{"compound": "CsHg2VCl8", "space_group": "No. 2", "method": "r²SCAN+rVV10", "maximum sphere-projected spin moment [μB]": 1.69}
{"compound": "RuIrO4", "space_group": "I41md", "method": "r2SCAN meta-GGA", "maximum sphere-projected spin moment [μB]": 0.68, "mean spin splitting ⟨ΔEs⟩ of the filled bands (topmost 1 eV) [eV]": 0.102, "average spin splitting in the lowest 1 eV of unoccupied states [eV]": 0.11, "maximum spin polarisation of the current [%]": 72, "energy change from the most favourable altermagnetic order to the most favourable competing order [meV per magnetic atom]": 25}
{"compound": "Ca2Ru5B4", "space_group": "No. 69", "method": "r2SCAN meta-GGA", "maximum sphere-projected spin moment [μB]": 0.72}
{"compound": "CrPd4Ag", "space_group": "No. 47", "method": "r2SCAN meta-GGA", "maximum sphere-projected spin moment [μB]": 3.30}
{"compound": "La2CoRuGe2", "space_group": "No. 115", "method": "r2SCAN meta-GGA", "maximum sphere-projected spin moment [μB]": 0.36}
{"compound": "C26H24MnN6O2S2", "space_group": "No. 2", "method": "r²SCAN+rVV10", "maximum sphere-projected spin moment [μB]": 4.11}
{"compound": "FeRh2Ir", "space_group": "No. 119", "method": "r2SCAN meta-GGA", "maximum sphere-projected spin moment [μB]": 3.26}
{"compound": "NaCoF3", "space_group": "No. 62", "experiment": "ordered moment = 2.89 μB (for Co, 4 K, powder neutron diffraction)", "method": "r²SCAN+U", "maximum sphere-projected spin moment [μB]": 2.64, "mean spin splitting ⟨ΔEs⟩ of the filled bands (topmost 1 eV) [eV]": 0.004, "average spin splitting in the lowest 1 eV of unoccupied states [eV]": 0.002, "energy change from the most favourable altermagnetic order to the most favourable competing order [meV per magnetic atom]": 6.1}
{"compound": "Y4CoSe2S", "space_group": "No. 10", "method": "r2SCAN meta-GGA", "maximum sphere-projected spin moment [μB]": 1.17}
{"compound": "Y4FeAg", "space_group": "No. 15", "method": "r2SCAN meta-GGA", "maximum sphere-projected spin moment [μB]": 2.35}
{"compound": "AgTiF6", "space_group": "No. 12", "method": "r²SCAN+rVV10", "maximum sphere-projected spin moment [μB]": 0.62}
{"compound": "Sr3Fe2O5Br2", "space_group": "No. 139", "experiment": "ordered moment = 4.07 μB (for Fe, at 2 K, by neutron diffraction, on a powder)", "method": "r²SCAN+U+rVV10", "maximum sphere-projected spin moment [μB]": 3.75}
{"compound": "FrIrF6", "space_group": "No. 12", "method": "r2SCAN meta-GGA", "maximum sphere-projected spin moment [μB]": 0.91}
{"compound": "LaCu2PuO2Te2", "space_group": "No. 99", "method": "r2SCAN meta-GGA", "maximum sphere-projected spin moment [μB]": 4.36}
{"compound": "Gd2Pd2In", "space_group": "No. 127", "method": "r2SCAN meta-GGA", "maximum sphere-projected spin moment [μB]": 7.07, "energy change from the most favourable altermagnetic order to the most favourable competing order [meV per magnetic atom]": -8.9}
{"compound": "nickel gallate", "space_group": "No. 91", "method": "r²SCAN+U", "maximum sphere-projected spin moment [μB]": 1.69, "energy change from the most favourable altermagnetic order to the most favourable competing order [meV per magnetic atom]": -6.1}